Calculated properties

* In2S3 in Pnma: r2SCAN+D3(BJ) calculated band gap E_g 1.81 eV; vs observed: In2S3 (β, I41/amd): band gap 2.0 eV
* Se₃Te₂ in Cc, +2.4% biaxial strain in the (001) plane: HSE06+D3(BJ) calculated band gap E_g 1.53 eV; vs observed: Te0.4Se0.6 (alloy, P3121): band gap 1.25 eV (film, transmittance and reflectance)
* Sn₆Si₃C in I-4m2, at 1 GPa: LDA calculated band gap E_g 0.00 eV
* Mg3ZnSe3Te in Pmm2, on the lattice of Cd3ZnSe3Te: HSE06 calculated band gap E_g 2.42 eV
* Sb4SSe5 in C2/m: AM05 calculated band gap E_g 0.00 eV
* Cs2Rb2NiPdSe4 in Pmm2: r²SCAN calculated band gap E_g 0.75 eV
* PtLi in Pmmn, on the lattice of PtPd: PBEsol+SOC calculated band gap E_g 0.00 eV
* NaCd2InS4 in Fmm2: GGA-PBEsol calculated band gap E_g 1.43 eV
* C₃Te₂ in Cmce: HSE06+D3(BJ) calculated band gap E_g 0.87 eV
* TiVRh in P2/c, -1.5% biaxial strain in the (001) plane: GGA-PBEsol calculated band gap E_g 0.00 eV
* Al₃PAs₂ in P-3m1: HSE06 calculated band gap E_g 0.00 eV
* ordered Ge₁.₅Si₁.₅C in Pmm2, -3.6% uniaxial strain along [001]: SCAN (remark: doubtful: the gap is so narrow that the bands may be crossed or inverted) calculated band gap E_g 0.02 eV